Computed values

crystal & space group & case & theory & remark & result & experiment \\
\hline
zinc-blende InP & F-43m & -1.5% biaxial strain in the (001) plane & Vashishta (force field) & - & lowest zone-centre optic mode frequency (negative when imaginary) 329.5 cm⁻¹ & - \\
spinel CoCr2O4 & Fd-3m & - & HSEsol & - & calculated E$_{g}$ 3.58 eV & band gap = 2.5 eV (single crystal, 10 K, optical conductivity onset from reflectivity) \\
VS2 & - & sheet, on the lattice of VSe2 & WC & doubtful & net magnetic moment μ 0.15 μB per atom & - \\
PbTiO$_{3}$ & Pm-3m & - & HSE06 hybrid DFT & - & calculated min. direct gap 2.680 eV & - \\
CdS & Cmc2$_{1}$ & - & DFT (PBE) & - & hole effective mass (harmonic mean over directions) 0.335 m0 & CdS (P63mc): hole mass = 0.8 m_e (300 K) \\
SrCd$_{4}$S$_{5}$ & R-3m & - & mBJ & - & calculated E$_{g}$ 2.27 eV & - \\
MgAgZnPb & F-43m & - & SevenNet-l3i5 (machine-learned potential) & - & E$_{form}$ 0.02 eV atom⁻¹ & - \\
NbRuN$_{2}$ & P-6 & at a pressure of 6 GPa & DFT (PBEsol) & - & length of lattice vector a 5.080 Å; lattice parameter c 5.679 Å; density ρ 8.712 g/cc; mean distance to the closest neighbouring atom 2.002 Å; shortest Nb–X distance (X in the first shell) 2.115 Å; first-shell Nb bond distance (max.) 2.141 Å & - \\
ordered Hf$_{0.5}$Zr$_{0.5}$Cl$_{4}$ & P2 & at a pressure of 8 GPa & HSE06 hybrid DFT & - & calculated min. direct gap 4.241 eV & - \\
V$_{2}$Se$_{5}$ & Cmmm & - & DFT (PBE) & - & net magnetic moment μ 0.13 μB per atom & - \\
Na$_{2}$CdGeO$_{4}$ & Pmm2 & - & revPBE & - & cell volume per atom 12.4 Å^3/atom & - \\
La$_{3}$NiMnO$_{8}$ & Cmcm & - & r2SCAN meta-GGA & - & maximum site-projected spin moment 1.750 Bohr magnetons & - \\
Sn$_{3}$S$_{4}$Se$_{2}$ & P-3m1 & +1.5% isotropic strain within the (0001) plane & B3LYP & - & calculated E$_{g}$ 1.89 eV & - \\
W$_{2}$MoSi$_{6}$ & C222 & +1% isotropic strain within the (001) plane & DFT (PBEsol) & - & first-shell W bond distance (max.) 2.688 Å; strain along the (001) plane normal -0.627 % & - \\
ordered Ga$_{0.5}$Al$_{0.5}$Sb$_{0.25}$As$_{0.75}$ & Amm2 & - & r2SCAN meta-GGA & - & calculated E$_{g}$ 0.71 eV & - \\
ordered Al$_{1.75}$In$_{0.25}$NP & Cm & - & DFT (PBE) & doubtful & hole effective mass (harmonic mean over directions) 0.446 m0 & - \\
GaAl2BN4 & P1 & - & DFT (PBEsol) & doubtful: the cells may differ in a second way, such as a distortion that only some of them made, so their differences needn't come from the stated change & calculated E$_{g}$ 2.01 eV & - \\
ZrPt3Si4 & Pm & - & DFT (PBEsol) & - & shortest Pt–X distance (X in the first shell) 2.409 Å; first-shell Pt bond distance (max.) 3.060 Å & - \\
Cu3PO4F3 & R3 & - & DFT (PBE) & - & density ρ 3.423 g/cc; mean distance to the closest neighbouring atom 1.738 Å; length of lattice vector a 11.24 Å; lattice parameter c 4.559 Å; ⟨d$_{NN}$⟩ (Cu site, 4-fold coordination) 1.960 Å & - \\
alpha-PbO & P4/nmm & - & optB86b-vdW & without LO-TO splitting & highest phonon wavenumber at q = 0 (without LO–TO splitting) 398 cm⁻¹ & - \\
ordered GaP$_{0.25}$As$_{0.25}$Sb$_{0.5}$ & Cm & - & DFT (PBE) & - & length of lattice vector a 13.85 Å; length of lattice vector b 4.189 Å; lattice parameter c 7.259 Å; density ρ 5.034 g/cc; mean distance to the closest neighbouring atom 2.491 Å; angle between the a and c axes of the conventional cell 100.1 degrees & - \\
β-InSe & P63/mmc & at 1.5 GPa & MACE-MPA-0+D3(BJ) (machine-learned potential) & - & lowest zone-centre optic mode frequency (negative when imaginary) 20.35 cm⁻¹ & - \\
Mn$_{6}$GaSn & P-6m2 & without spin polarization & MS2 & - & mean density of states in a window of roughly ±0.2 eV centred on E$_{F}$ 1.869 states/eV per atom & - \\
ordered Hf$_{0.5}$Zr$_{0.5}$ReSi & Amm2 & - & DFT (PBE) & - & mean density of states in a window of roughly ±0.4 eV centred on E$_{F}$ 0.262 states/eV per atom & - \\